DFT results

r²SCAN run on LaCoSn5 (P4/mmm) (remark: without LO-TO splitting) finished: highest-frequency Γ mode without LO–TO splitting = 164 cm⁻¹
LDA run on PbSnTe2 (R3m), uniaxial strain ∥ [1-100]: +2.4%, transverse dimensions constant (remark: without LO-TO splitting) finished: highest-frequency Γ mode without LO–TO splitting = 137 cm⁻¹; vs measured: unstrained Pb0.5Sn0.5Te (alloy, cubic rocksalt, Fm-3m): highest zone-centre phonon = 41.13 cm⁻¹ (300 K, inelastic neutron scattering)
PBEsol run on InBiO4 (C2/c) finished: lowest Γ-point phonon frequency excluding acoustic modes (imaginary reported as negative) = 86.13 cm⁻¹
r²SCAN run on CaZn2GaSi (I-4m2) finished: volumetric mass density = 4.900 g/cm^3, average nearest-neighbor distance = 2.618 Å, unit-cell edge length a = 4.054 Å, c = 11.08 Å, mean distance between the gallium site and the 8 closest atoms = 2.710 Å